First-principles data

* FeO (space group I4/m): r²SCAN+U formation energy per atom -1.26 eV atom⁻¹ [experiment: FeO (Fm-3m): formation enthalpy = -272 kJ/mol (powder, tabulated thermochemical value)]
* ReP₂H₈I₆ (space group Fm3̄m): r²SCAN+rVV10 formation energy per atom -0.10 eV atom⁻¹
* Li₂AuIn (space group F4̄3m): PBE formation energy per atom -0.48 eV atom⁻¹
* Mn₃Be (space group Pm3̄n): PBE formation energy per atom -0.09 eV atom⁻¹